| crystal | symmetry | case | theory | remark | result | measured |
|---|---|---|---|---|---|---|
| BaRh3Ge2 | P6/mmm, #191 | - | GGA-PBEsol | without LO-TO splitting | highest phonon wavenumber at q = 0 (without LO–TO splitting) 262 cm^-1 | - |
| zinc-blende BeSe | F-43m | +3% biaxial strain in the (001) plane, other dimensions held | HSE | - | calculated bandgap energy 3.42 eV | unstrained BeSe (F-43m): band gap = 4.0 eV |
| LaPdAuZn | R3m, #160 | - | GGA-PBEsol | - | elastic constant C13 67.20 GPa; elastic constant C33 114.5 GPa; elastic constant C44 29.07 GPa; polycrystalline Poisson's ratio ν (Hill average) 0.344; longitudinal sound velocity vl (polycrystalline) 3.626 km s⁻¹; vt (polycrystal) 1.766 km s⁻¹ | - |
| BaCuAlSi2 | I-4m2, #119 | -0.8% axial strain in the [001] direction | GGA-PBEsol | without LO-TO splitting | highest phonon wavenumber at q = 0 (without LO–TO splitting) 367 cm^-1 | - |
| Rb4TeSe | P4/mmm, #123 | - | r2SCAN+D4 | - | electron effective mass 0.33 mₑ | - |
| TiNb2RuN4 | Pmm2, #25 | - | HISS | - | DOS within ~0.2 eV of EF 0.117 states/eV per atom | - |
| AuPS2 | Pm | - | PET-MAD-S 1.6+D3(BJ) (machine-learned potential) | - | lowest Γ-point phonon frequency excluding acoustic modes (imaginary reported as negative) 93.91 cm^-1 | - |
| YScInN3 | P3m1 | -0.75% biaxial strain in the (10-10) plane | HSE | - | calculated minimum direct band gap 3.118 eV | - |
| Nb3Fe3Ni3In2Ga | Imm2, #44 | - | GGA-PBEsol | - | DOS within ~0.4 eV of EF 0.729 states/eV per atom; spin polarisation of the electronic states near the Fermi level -5.54 %; highest Gamma-point phonon wavenumber of the calculated cell 242.7 cm^-1; largest local magnetic moment (spin contribution) 1.296 Bohr magnetons; alloy formation enthalpy from the F-43m parent compounds NbFeNiGa and NbFeNiIn 3.559 meV atom⁻¹ | - |
| Si2GeSn | Cm, #8 | -1% axial strain in the [010] direction | PET-OMAD-S (machine-learned potential) | - | strain energy per atom 0.692 meV atom⁻¹; uniaxial normal stress (compression negative) -0.888 GPa | - |
| 4H-SiC | - | (0001)-plane biaxial strain: -1.2% | r²SCAN | - | volume per atom 10.1 Å³ per atom | unstrained SiC (R3m): volume = 10.33 Å³/atom (diffraction) |
| Sr2BiTaO6 | C2/m, #12 | - | r²SCAN | - | E_form -2.76 eV/atom | - |
| Tl2MgSiS4 | I-42m, #121 | - | DD-r2SCANH | - | calculated bandgap energy 1.92 eV | - |
| BaSr3Li4Sb4 | C2/m | - | GGA-PBEsol | - | E_form -0.97 eV/atom | - |
| LaAg4Ga2 | I4/mmm, #139 | - | GGA-PBEsol | - | elastic constant C33 168.2 GPa; elastic constant C44 23.30 GPa; polycrystalline Poisson's ratio ν (Hill average) 0.364; longitudinal sound velocity vl (polycrystalline) 3.769 km s⁻¹; vt (polycrystal) 1.745 km s⁻¹; Debye temperature from elastic wave velocities 220.0 K | - |
| MgZnO2 | I41/amd, #141 | - | GGA-PBEsol | - | volume per atom 9.5 Å³ per atom | - |
| nine-layer rhombohedral BaRuO3 | - | - | r²SCAN | - | cell length a 5.752 Å; lattice parameter c 21.55 Å; density 6.934 g/cc; avg. NN distance rNN 2.166 Å; minimum distance from Ru to its nearest neighbors 1.976 Å; maximum first-shell bond length around ruthenium 2.002 Å | a = 5.75, c = 21.6 Å (9R, ceramic) |
| La2CoNiSe6 | R-3, #148 | - | LDA | - | DOS within ~0.4 eV of EF 0.626 states/eV per atom | - |
| Hf4PbSiAs6 | I-42m | - | GGA-PBEsol | - | DOS within ~0.4 eV of EF 0.385 states/eV per atom; isotropic shear modulus μ (Hill approximation) 50.67 GPa; Hill-averaged Young's modulus 132.9 GPa; elastic constant C11 255.5 GPa; elastic constant C12 26.96 GPa; elastic constant C13 66.16 GPa | - |
| SrPd4In | F-43m, #216 | - | GGA-PBEsol | without LO-TO splitting | highest phonon wavenumber at q = 0 (without LO–TO splitting) 262 cm^-1 | - |
| chalcopyrite ZnSiSb2 | - | (100)-plane biaxial strain: -0.5% | HSE | - | lowest Γ-point phonon frequency excluding acoustic modes (imaginary reported as negative) 58.92 cm^-1 | - |
| Mg2CdZn2S5 | R3m | - | PET-OMat-S (machine-learned potential) | - | compression modulus 59 GPa | - |
| ScTeSe | Cm, #8 | - | PET-MAD-S 1.6 (machine-learned potential) | - | isotropic shear modulus μ (Hill approximation) 21.76 GPa; Hill-averaged Young's modulus 57.20 GPa; polycrystalline Poisson's ratio ν (Hill average) 0.314; longitudinal sound velocity vl (polycrystalline) 3.754 km s⁻¹; vt (polycrystal) 1.953 km s⁻¹; Debye temperature from elastic wave velocities 224.3 K | - |
| AgIn2BiS2 | I-4m2 | - | GGA-PBEsol | - | elastic constant C33 55.37 GPa; elastic constant C44 14.89 GPa; polycrystalline Poisson's ratio ν (Hill average) 0.386; longitudinal sound velocity vl (polycrystalline) 3.329 km s⁻¹; vt (polycrystal) 1.432 km s⁻¹; Debye temperature from elastic wave velocities 158.5 K | - |